First-principles data

| compound | symmetry | case | theory | remark | computed energy band gap [eV] | experiment |
|---|---|---|---|---|---|---|
| Pb2STe | C2/m | (001) surface, 14.3 Å film | HISS | - | 1.08 | - |
| YbGa | Pm-3m | (110) surface, 10.0 Å film | GGA-PBEsol | 4f levels left out | 0.00 | - |
| Pt$_{8}$Mg (110) | I4/mmm, #139 | film 5.9 angstroms in thickness | HSE | - | 0.00 | - |
| AsP | P21/m | sheet, 1 layer | HSE06+D3(BJ) | - | 2.23 | bulk P0.5As0.5 (alloy, Cmce): band gap = 0.26 eV (absorption edge from polarised infrared reflection) |
| Nb$_{5}$Se$_{2}$ | I4/mmm, #139 | - | MVS | - | 0.00 | - |
| Bi$_{2}$OS$_{2}$ | C2/m, #12 | - | HSE06+D3 | - | 2.11 | Bi2OS2 (tetragonal layered, CeOBiS2 type, P4/nmm): band gap = 0.99 eV (powder, diffuse reflectance) |
| ZnZr$_{2}$Si (010) | Amm2, #38 | film 7.6 angstroms in thickness | HSE | - | 0.00 | - |
| CuNi$_{2}$Te$_{4}$S$_{2}$ | Cm, #8 | - | rVV10 | - | 0.00 | - |
| ordered Ta$_{0.5}$Nb$_{2.5}$Cd$_{2}$ | Cmmm, #65 | - | MS-PBEl | - | 0.00 | - |
| CoNi2Cu2 | P-3m1 | (10-10) surface, 8.6 Å film | GGA-PBEsol | - | 0.00 | - |
| Au$_{4}$TiMg | - | film with its surfaces parallel to the (010) planes, ~9 Å thick ({001} of the parent tetragonal lattice), outermost Au replaced by Ag | WC | - | 0.00 | - |
| BiSrBS$_{4}$ (001) | C2/m, #12 | film 14.6 angstroms in thickness | TASK | - | 2.75 | - |
| PbLiNaGeCl$_{6}$ | R3, #146 | - | r²SCAN | - | 4.07 | - |
| IrMgGe | P4/nmm, #129 | - | DFT-LDA | - | 0.00 | - |
| HgCdAsBr | Pmma, #51 | ultrathin sheet, layer count 1 | HISS+SOC | - | 2.60 | - |
| ordered In$_{2}$S$_{1.5}$Se$_{1.5}$ (100) | C2, #5 | film 9.8 angstroms in thickness | HSEsol | - | 1.51 | - |